formula & space group & functional & result & observed \\
\hline
BaNi2Sb2 & P4/nmm & DFT-r2SCAN & calculated band gap 0.00 eV & - \\
orthorhombic CaAuIn & Pnma & DFT-PBE & volume 24.6 Å³ per atom & volume 23.72 Å³/atom (diffraction) \\
monoclinic Tl2Au2P2Se6 & C2/m & r2SCAN+rVV10 & volume 26.0 Å³ per atom & volume 25.81 Å³/atom (175 K, diffraction) \\
LiCuMn2O8(O2) & P1 & DFT-PBE & volume 20.8 Å³ per atom & - \\